Simulation summary

monoclinic Li2US3 (lithium uranium sulfide) (space group C2/m) | rMS-RPBEl | maximum local spin moment: 2.012 Bohr magnetons
tetragonal FeCa2O3Br (space group P4/nmm) | HSE06+D3(BJ) (remark: not the ground state) | maximum local spin moment: 4.015 Bohr magnetons
tetragonal MnGe4S5 (space group I4), spins alternating (001) planes | r²SCAN | maximum local spin moment: 4.250 Bohr magnetons
hexagonal Gd2O2S (space group P-3m1) | HSE03 | maximum local spin moment: 6.847 Bohr magnetons [experiment: ordered moment = 6.78 μB (powder, for Gd, 1.8 K, magnetisation plateau above 12 T)]
rhombohedral ScTi2AlO6 (scandium titanium aluminum oxide) (space group R3), on the lattice of ScTi2VO6 | HSE | maximum local spin moment: 0.878 Bohr magnetons
triclinic NiCO5 (space group P1), spins parallel | r2SCAN+rVV10 | maximum local spin moment: 1.482 Bohr magnetons
tetragonal K2MnF5 (potassium manganese fluoride) (space group P4/mmm) | HSE (remark: not the ground state) | maximum local spin moment: 3.764 Bohr magnetons
orthorhombic ZnRuLaSr3O8 (space group Amm2), +0.8% biaxial strain in the (100) plane | HSE | maximum local spin moment: 2.116 Bohr magnetons